Calculated properties

Within GGA-PBEsol, trigonal Se₃TeZn₄ [P3m1] is found to have a volume per atom of 23.7 Å³/atom.

Within r²SCAN+D3(BJ), Hf2ZrSe6 [R-3] is found to have a volume per atom of 25.3 Å³/atom.

Within HSE06, monoclinic AlGaO₂S₂Zn [C2] is found to have a volume per atom of 16.6 Å³/atom.

orthorhombic intermetallic WRu₂Cu [Cmcm] was studied in GGA-PBEsol, where its volume per atom equals 13.4 Å³/atom.

Within HSE06, chalcopyrite As₂MgSn [I4̄2d] is found to have a volume per atom of 27.6 Å³/atom.

Within GGA-PBEsol, orthorhombic intermetallic Sc₂Co₃PtAg₂ [Fmmm] is found to have a volume per atom of 14.4 Å³/atom.

rhombohedral COZr₂ [R3̄m] was studied in r²SCAN+SOC, where its volume per atom equals 12.7 Å³/atom.

Y2ScInN4 [Cmmm] was studied in PET-MAD-S 1.6+D3(BJ) (machine-learned potential), where its volume per atom equals 13.3 Å³/atom.

Within HSE06, trigonal lead cadmium tin selenide (PbCdSnSe₃) [P3m1] is found to have a volume per atom of 26.5 Å³/atom.

trigonal AlGa₂N₂P [P3m1] (+2% biaxial strain in the (11-20) plane) was studied in r²SCAN, where its volume per atom equals 14.2 Å³/atom.

As measured, SnSe (Fm-3m) at ambient pressure has a volume of 27.27 Å³/atom (diffraction). tetragonal tin selenide (SnSe) [I4/mmm] (at 2 GPa) was studied in r²SCAN+rVV10, where its volume per atom equals 26.9 Å³/atom.

trigonal Pb₃S₄Se₂Sn₃ [P3m1] (+1% uniaxial strain along [0001]) was studied in LAK (remark: doubtful: it relaxed to a cell whose proportions differ from the given one's by over 8%), where its volume per atom equals 30.0 Å³/atom.

Within r²SCAN, TiIrCoAl [F-43m] is found to have a volume per atom of 13.4 Å³/atom.

trigonal CHf₂N₄ [P3̄m1] (-2% uniaxial strain along [0001]) was studied in HSE06, where its volume per atom equals 12.0 Å³/atom.

tetragonal intermetallic HfZrMoCo [P4mm] was studied in MS-B86bl, where its volume per atom equals 17.1 Å³/atom.

Within r²SCAN+SOC, tetragonal lanthanum nitride (La₄N₃) [I4/mmm] is found to have a volume per atom of 21.1 Å³/atom.

L12 FePd3 [Pm-3m] (at 2.5 GPa) was studied in MACE-MPA-0 (machine-learned potential), where its volume per atom equals 14.6 Å³/atom.

Within GFN1-xTB (tight binding), cubic beryllium mercury telluride (Be₃HgTe₄) [P4̄3m] is found to have a volume per atom of 23.8 Å³/atom.

In experiments on TaB2 (P6/mmm), the volume is 8.81 Å³/atom (diffraction). AlB2-type TaB2 [P6/mmm] was studied in r²SCAN, where its volume per atom equals 9.1 Å³/atom.

trigonal BeCaHP [P3m1] was studied in PET-OMAD-S (machine-learned potential), where its volume per atom equals 13.1 Å³/atom.

tetragonal intermetallic Ni₂CuAl₄ [I4/mmm] was studied in r²SCAN+rVV10, where its volume per atom equals 13.4 Å³/atom.

SrRuTeO6 [P312] (-0.8% uniaxial strain along [0001]) was studied in HSE06, where its volume per atom equals 14.0 Å³/atom.

scheelite strontium tungstate [I4₁/a] (-0.8% uniaxial strain along [110]) was studied in r²SCAN, where its volume per atom equals 14.6 Å³/atom.

Within HSE06, monoclinic Cd₃S₂Te₄Zn₃ [Cm] (+0.5% biaxial strain in the (001) plane) is found to have a volume per atom of 28.9 Å³/atom.